[LDA] Sc₂Ge₂Te₅ (P3̄m1), +2.4% biaxial strain in the (0001) plane: total energy per atom referenced to zero strain = 8.861 meV atom⁻¹, average in-plane stress (tensile positive) = 2.110 GPa
[PBE] NaAu₃Se₂ (P3̄m1) (remark: doubtful): average ε_∞ = 7.993, n_∞ (orientational average) = 2.827
[PBEsol] Y₂InGaO₆ (P6̄m2), +2% biaxial strain in the (0001) plane: electron effective mass = 0.37 m_0
[PBE] Ba₂ZrPbO₆ (P4/mmm): ρ_calc = 7.046 g/cm³, average nearest-neighbor distance = 2.301 angstrom, lattice parameter a = 4.294 angstrom, unit-cell parameter c = 8.551 angstrom, ⟨d⟩ from the Zr site to its 6 NNs = 2.125 angstrom
[rev-vdW-DF2] SnGeSe₂ (Pmn2₁), +3.6% biaxial strain in the (010) plane, other dimensions held: average nearest-neighbor distance = 2.678 angstrom, d_min(Se–first shell) = 2.575 angstrom, maximum distance from Se to its first-shell neighbors = 2.827 angstrom
[rigid-ion Morse (force field)] SrZrO3 (P4mm) (remark: doubtful): V/N = 14.4 Å^3/atom; vs experiment: SrZrO3 (Pnma): volume = 13.79 Å³/atom (diffraction)
[CHGNet 0.3.0 (machine-learned potential)] rhombohedral Sb (R-3m), +1% biaxial strain in the (0001) plane: total energy per atom referenced to zero strain = -0.380 meV atom⁻¹, average in-plane stress (tensile positive) = 0.285 GPa
[PBEsol] Mn₃NiF₈ (P2/m): V/N = 12.3 Å^3/atom